crystal & symmetry & functional & longitudinal sound speed [km/s] & transverse acoustic velocity [km/s] & Debye temp. [K] & measured \\
\hline
LiTi2O4 spinel & - & r2SCAN+D3 & 7.99 & 4.42 & 669 & Debye temperature = 685 K (spinel, 10 K, calorimetric, specific heat T^3 term) \\
rock-salt VN & - & optB88-vdW & 9.27 & 5.05 & 809 & Debye temperature = 420 K (B1, calorimetric, computed per mole of metal atoms only, low-temperature specific heat) \\
Heusler LiPd2Ge & Fm-3m & r2SCAN+D3 & 4.62 & 2.01 & 268 & Debye temperature = 244 K (from the heat capacity's T³ term, on a polycrystal) \\
cubic FeGe & - & optB86b-vdW & 5.80 & 3.20 & 458 & Debye temperature = 390 K (cubic B20, single crystal, calorimetric, low-temperature specific heat) \\
diamond-cubic Ge & Fd-3m & BEEF-vdW & 4.80 & 2.98 & 335 & longitudinal speed of sound = 5400 m/s, transverse speed of sound = 3.207 km/s (cubic, 0 K), Debye temperature = 360 K (approximate value) \\
LaAu2Ge2 & I4/mmm, No. 139 & PBE & 3.54 & 1.75 & 210 & - \\
chalcopyrite ZnGeAs2 & - & BEEF-vdW & 4.55 & 2.69 & 305 & transverse speed of sound = 2.73 km/s, Debye temperature = 263 K (from elastic constants) \\
CsCl-type CsI & Pm-3m, No. 221 & revPBE & 1.72 & 0.928 & 75.3 & longitudinal speed of sound = 2.225 km/s (CsCl type, 286 K, Hill average from single-crystal constants, ultrasonic pulse), transverse speed of sound = 1.267 km/s (CsCl structure, polycrystal, derived from elastic constants and density, VRH average), Debye temperature = 102 K \\
A15 Nb3Al & Pm-3n, No. 223 & rVV10 & 5.41 & 2.25 & 278 & longitudinal speed of sound = 5.76 km/s (polycrystal, 300 K), Debye temperature = 290 K \\
zinc-blende ZnS & - & PBE+D3 & 5.39 & 2.83 & 346 & longitudinal speed of sound = 5.31 km/s (sphalerite), transverse speed of sound = 2.776 km/s (295 K, Voigt-Reuss-Hill average of measured elastic constants), Debye temperature = 315 K (cubic, 300 K) \\
rock-salt TiN & Fm-3m & OFR2 & 10.2 & 6.05 & 942 & longitudinal speed of sound = 9.4 km/s (Brillouin scattering), transverse speed of sound = 5.72 km/s (Brillouin scattering), Debye temperature = 636 K (B1, calorimetric, computed per mole of metal atoms only, low-temperature specific heat) \\
MgNi3C & Pm-3m & vdW-DF3-opt2 & 6.30 & 2.93 & 429 & Debye temperature = 280 K (polycrystal, calorimetric, relaxation calorimetry) \\
rock-salt NaI & - & vdW-DF3-opt2 & 2.87 & 1.64 & 167 & longitudinal speed of sound = 2.72 km/s (298 K), transverse speed of sound = 1.518 km/s (NaCl structure, polycrystal, derived from elastic constants and density, VRH average), Debye temperature = 164 K (calorimetric, near 0 K, from T^3 law) \\
V & Im-3m, No. 229 & PBE+D3 & 6.17 & 2.42 & 340 & longitudinal speed of sound = 6 km/s (polycrystal, 293 K), transverse speed of sound = 2774 m/s (293 K), Debye temperature = 383 K (A2) \\
Cu3Mg(OH)6Cl2 & P-3m1 & vdW-DF2 & 4.84 & 2.71 & 388 & - \\
Ni2NbSn & Fm-3m, No. 225 & rVV10 & 4.91 & 2.02 & 263 & Debye temperature = 208 K (calorimetric, low-temperature specific heat) \\
Tl-2212 (Tl2Ba2CaCu2O8) & - & PBE+D3 & 4.54 & 2.53 & 340 & Debye temperature = 250 K (calorimetric, low-temperature limit, approximate) \\
PtHg & P4/mmm & vdW-DF2 & 2.62 & 0.917 & 110 & PtHg (phase not stated): Debye temperature = 206 K (from two-phase Hg63Pt37 sample, Mössbauer recoil-free fraction) \\
orthorhombic I & Cmce, No. 64 & LDA & 2.50 & 1.48 & 128 & Debye temperature = 106 K (measured at about half the Debye temperature) \\
zinc-blende GaAs & F-43m & revPBE & 4.70 & 2.82 & 319 & longitudinal speed of sound = 5.2 km/s (293 K), transverse speed of sound = 3.35 km/s (300 K), Debye temperature = 360 K (300 K) \\
LuCo3B2 & P6/mmm, No. 191 & rev-vdW-DF2 & 6.37 & 3.67 & 554 & Debye temperature = 476 K (calorimetric, specific heat) \\
shandite Co3Sn2S2 & - & rev-vdW-DF2 & 5.09 & 2.86 & 380 & - \\
corundum-type Ti2O3 & R-3c & optB88-vdW & 8.62 & 4.41 & 672 & longitudinal speed of sound = 8.535 km/s (α-Al2O3 type, 296 K, Hill average of single-crystal constants, ultrasonic pulse), transverse speed of sound = 4.543 km/s (α-Al2O3 type, 296 K, Hill average of single-crystal constants, ultrasonic pulse), Debye temperature = 674 K (corundum, calorimetric) \\
Ni & Fm-3m, No. 225 & LDA & 6.49 & 3.44 & 525 & longitudinal speed of sound = 5630 m/s (from measured elastic properties), transverse speed of sound = 3 km/s (approximate), Debye temperature = 441 K (calorimetric, from heat capacity at moderate temperatures) \\